First-principles data

Within MACE-MPA-0 (machine-learned potential), GeSi4C4Sn (space group Imm2) (-2% (001) biaxial strain) is found to have a strain energy per atom of 7.542 meV per atom and a mean biaxial stress (tension positive) of -4.774 GPa. TaBiSr2O6 (space group Pmm2) was studied in rev-vdW-DF2, where its calculated band gap equals 1.79 eV. Within DFT-PBEsol, FeAsCl (space group Pmn21) is found to have a formation energy from the elements of -0.36 eV per atom. ordered Sn0.25Si0.25Ge0.5 (space group R3m) (+0.8% (0001) biaxial strain) was studied in MACE-MPA-0 (machine-learned potential), where its volume equals 25.5 Å3/atom. Within DFT-PBEsol, LaSbSc2O6 (space group R32) is found to have a volume of 12.9 Å3/atom. ordered Pt2Si0.5Ge0.5 (space group P-6m2) (with the lattice vectors of Ni4SiGe) was studied in revPBE, where its calculated band gap equals 0.00 eV. Chevrel-phase Mo6InSe8 (space group R-3) (+2% biaxial strain in the (0001) plane, other dimensions held) was studied in GFN1-xTB (tight binding), where its calculated band gap equals 0.00 eV. Experimentally, unstrained Mo6InSe8 (Mo6PbS8 type, R-3) has a band gap of 0 eV (a metal, no gap). Within PET-MAD-S 1.6 (machine-learned potential), orthorhombic platinum silicide (under 6 GPa) is found to have a volume of 14.6 Å3/atom. In the lab, PtSi (Pnma) at ambient pressure shows a volume of 14.79 Å³/atom (diffraction).